DFT results

crystal & space group & measured & theory & result \\
\hline
sodium hydride & P6₃/mmc & NaH (Fm-3m): volume 14.53 Å³/atom (diffraction) & r2SCAN meta-GGA & average volume per atom 16.3 A^3/atom \\
low cristobalite (silica) & - & volume 14.11 Å³/atom (10 K, diffraction) & GGA-PBE & average volume per atom 15.3 A^3/atom \\
InTaCl₆ & C2/c & - & G0W0 from r2SCAN, before the exciton & calculated G0W0 band gap without excitonic effects 4.04 eV \\
W2O5F & P4/mmm & - & GGA-PBE & calculated band gap 0.00 eV \\